{"formula": "Nd2CuSn6", "sg": "Cmmm", "xc": "r2SCAN", "formation enthalpy [eV per atom]": -0.47}
{"formula": "Hg2CdTe2S", "sg": "Imm2", "xc": "r2SCAN+rVV10", "bulk modulus K [GPa]": 48}
{"formula": "(01-12)-oriented Tb2Ir3Ga surface", "sg": "R-3m", "case": "slab: large", "xc": "RPBE", "adsorption energy of CO calculated with the RPBE functional [eV]": -2.46}
{"formula": "VCl3·6H2O", "sg": "P2_1/c", "xc": "r2SCAN+rVV10", "remark": "with most of the surface rearranged", "degree of elongation of the equilibrium particle shape": 1.01, "Wulff shape flatness": 1.22, "percentage area of the main crystallographic form in the equilibrium habit [%]": 36, "mean specific surface energy of the Wulff polyhedron [J m-2]": 0.28, "formation energy of a 5-nanometer particle [eV per atom]": -1.204, "sphericity (Wulff construction)": 0.913}
{"formula": "SnGeO4", "sg": "Cmmm", "case": "point defect H_i", "xc": "the study of a defect (r2SCAN, against HSE06's band edges)", "defect formation enthalpy at mid-gap E_F under the growth conditions most favourable to the defect [eV]": -0.34}
{"formula": "RbBS2", "sg": "R-3c", "xc": "r2SCAN+rVV10", "formation enthalpy [eV per atom]": -1.02}
{"formula": "cadmium diarsenide", "sg": "P4_32_12", "xc": "the study of doping limits (r2SCAN, against HSE06's band edges)", "E_CBM − E_pin for n-type doping [eV]": -0.11, "p-type doping limit above the VBM [eV]": -0.19}
{"formula": "Ba2YInSe5", "sg": "Cmc21", "xc": "HSE06", "computed minimum direct band gap [eV]": 2.04, "lab value": "band gap 2.31 eV (powder, diffuse reflectance)"}
{"formula": "ErSbO4", "sg": "P-1", "xc": "r2SCAN", "formation enthalpy [eV per atom]": -2.65}
{"formula": "Mg8Sn", "sg": "I4/mmm", "xc": "r2SCAN", "bulk modulus K [GPa]": 42}
{"formula": "Ca3Pd6Bi5", "sg": "Immm", "xc": "r2SCAN", "shear modulus [GPa]": 23, "Young's modulus (Y) [GPa]": 62}
{"formula": "(211)-oriented Nb4CoSi surface", "sg": "P4/mcc", "xc": "r2SCAN", "remark": "on (211), next to Nb", "CH4 dissociation barrier relative to the adsorbed molecule at the r2SCAN level [eV]": 0.59, "E_a(CH4(g) dissociative adsorption, r2SCAN) [eV]": 0.223, "r2SCAN final-state (FS) energy of CH4 split into neighbouring adsorbates [eV]": -0.63, "CH4 dissociation TS energy (r2SCAN) [eV]": 0.22}
{"formula": "(023)-oriented AgTe5 surface", "sg": "Cmcm", "xc": "r2SCAN+rVV10", "γ_surf [J m-2]": 0.36}
{"formula": "(310)-oriented TaPd5 surface", "sg": "C2/m", "xc": "r2SCAN", "γ_surf [J m-2]": 1.78}
{"formula": "heideite (FeTi2S4)", "case": "(100)-oriented surface", "xc": "r2SCAN", "ΔE_ads of undissociated H2 at the r²SCAN level [eV]": -0.44}
{"formula": "CsSnSe3", "sg": "P-1", "xc": "r2SCAN", "V/N [Å^3/atom]": 36.4}